{"compound": "rhombohedral bismuth nickelate", "space_group": "R3, no. 146", "system": "start: r²SCAN", "experimental value": "BiNiO3 (triclinic distorted perovskite, P-1): band gap 1.1 eV (powder, soft X-ray emission and absorption)", "method": "G0W0@r2SCAN", "r2SCAN+G0W0 band gap [eV]": 1.34, "spin-conserving Eg^dir (G0W0/r²SCAN) [eV]": 1.62, "energy separation between spin-up and spin-down conduction band edges from one-shot GW on r2SCAN [eV]": 0.00, "spin splitting ΔE_VBM (G₀W₀/r²SCAN) [eV]": 0.00}